First-principles data

With LDA, we obtain for Cd3F2Br4 in I4/mmm, no. 139 an energy of formation of -1.32 eV/atom.
With SevenNet-0 (machine-learned potential), we obtain for H_i^0 in BaPbNb2O6 in Fm-3m, no. 225 (30-atom supercell, referenced to the pure elements) a defect formation energy of 0.96 eV.
Calculations on the Ag2NiSn(100) surface in Pmn21, no. 31 (film thickness 6.8 Å) with r2SCAN (remark: doubtful: it includes the strain energy of another functional's geometry) yield a surface energy of 0.82 J/m2.
Calculations on the zinc-blende aluminium phosphide(110) surface (film thickness 5.8 Å) with PBE yield a surface energy of 0.95 J/m2.
With RPBE, we obtain for B_Si (site 2 of 2) in GeSi5N8 in I-4, no. 82 (1 in every 10 substituted) (remark: doubtful: it includes the strain energy of another functional's geometry) a substitution energy of 2.44 eV.
With PET-OMat-S (machine-learned potential), we obtain for La2Pt3AuSn3Si in P1, no. 1 an energy of formation of -0.80 eV/atom.
Calculations on a 2D form of γ-gallium(II) selenide in R3m, no. 160 (1-layer-thick film) with r²SCAN+D3(BJ) yield an electron affinity of 3.60 eV. Experiment gives GaSe (phase not stated) an electron affinity of 3.35 eV.
With r²SCAN+SOC, we obtain for the (110) surface of Mo in Im-3m (8.9 Å film) a computed band gap of 0.00 eV. In experiments on bulk Mo (Im-3m), the band gap is 0 eV (a metal, no gap).
Calculations on the delafossite PdCoO2(11-20) surface (film thickness 5.6 Å) with PBE (remark: doubtful: it includes the strain energy of another functional's geometry) yield a surface energy of 1.49 J/m2.
Calculations on Ta substituting for W in WGe2 in Immm (under +0.8% of biaxial strain in the (100) plane, 1 in 9) with PBE yield a substitution energy of -0.78 eV.
Calculations on Sn_Ti (site 2 of 2) in Zr3Ti4N7 in Immm, no. 71 (with 25% tin) with PBE yield a density of states within about 0.4 eV of the Fermi level of 0.380 states/eV per atom.
Calculations on the (110) surface of YPtSb in F-43m (13.9 Å film) with r2SCAN yield a surface energy of 1.24 J/m2.